- BaSeS<sub>3</sub> in P2<sub>1</sub>/m, (100) face, film thickness 16.3 Å: LAK EA 3.4 eV
- Zn3S2Se in Imm2, (100) surface, 5.7 Å film: PBEsol EA 3.6 eV
- La<sub>2</sub>GeBr<sub>2</sub> in R-3m, two-dimensional (2D) nanosheet, 1L: PBE0@PBE EA 3.8 eV
- WMo<sub>2</sub>S<sub>6</sub> in Cm, two-dimensional (2D) nanosheet, 1L: LDA EA 4.3 eV
- lime (calcia), (110) face, film thickness 13.3 Å: HSE06@PBE EA 1.2 eV; vs experiment: CaO (Fm-3m): electron affinity 0.8 eV (approximate)
- rock salt tin(II) selenide in Fm-3m, (001) face, film thickness 9.0 Å: BLYP EA 3.5 eV; vs experiment: SnSe (orthorhombic (GeS-type, Pnma)): electron affinity 4.03 eV ((100) face, photoemission plus optical absorption)
- Sb<sub>4</sub>SeTe<sub>5</sub> in C2/m, (010) face, film thickness 8.5 Å: r2SCAN EA 4.1 eV
- cubic aluminum nitride in F-43m, (110) face, film thickness 4.7 Å: r²SCAN+D3(BJ) EA 3.3 eV; vs experiment: AlN (wurtzite, P63mc): electron affinity 1.9 eV (298 K)
- PbSnSTe in R3m, (11-20) face, film thickness 6.6 Å: PBE EA 4.0 eV
- HgCdSeTe in R3m, (11-20) surface, 9.1 Å film: PBE EA 4.3 eV
- sodium zinc antimonide, slab cut parallel to the (100) plane, ~9 Å thick, outermost Zn replaced by Sn: HSEsol EA 3.3 eV
- hexagonal gallium(II) telluride, two-dimensional (2D) nanosheet, number of layers: 2: PBE+D3(BJ) EA 4.1 eV
- MgPbO2 in P4/nmm, (100) surface, 9.6 Å film: PBE EA 3.5 eV
- stishovite (silicon dioxide) in P4<sub>2</sub>/mnm, (001) face, film thickness 6.7 Å: PBEsol EA 4.9 eV; vs experiment: SiO2 (phase not stated): electron affinity 0.9 eV
- copper tungsten sulfide, substitutional As on the S site in a sheet, dopant: As, 12.5%: r2SCAN (remark: doubtful) EA 5.4 eV
- CdHg<sub>2</sub>Zn<sub>3</sub>Se<sub>6</sub> in Cm, (010) face, film thickness 6.3 Å: PBE EA 4.4 eV
- MgCd<sub>3</sub>S<sub>2</sub>Te<sub>2</sub> in R3m, (11-20) face, film thickness 4.3 Å: r2SCAN EA 3.3 eV
- CuPt-ordered Ga<sub>2</sub>PAs, (11-20) face, film thickness 11.8 Å: r2SCAN EA 4.1 eV
- InAlPSb in R3m, (11-20) face, film thickness 6.4 Å: PBEsol EA 4.8 eV
- HfZrO4 in Pmmn, (100) surface, 8.9 Å film: PBE EA 2.0 eV
- 3C-silicon carbide in F-43m, (110) face, H-terminated 6.2 Å slab: LDA EA 3.0 eV
- hexagonal caesium cadmium bromide, (10-10) face, film thickness 19.8 Å: HSE06@PBE EA 2.4 eV
- CsCl-type CsBr in Pm-3m, (110) surface, 9.0 Å film: PBE EA 1.3 eV
- SnGeHf<sub>2</sub>O<sub>6</sub>, two-dimensional (2D) nanosheet: LAK (remark: doubtful) EA 2.5 eV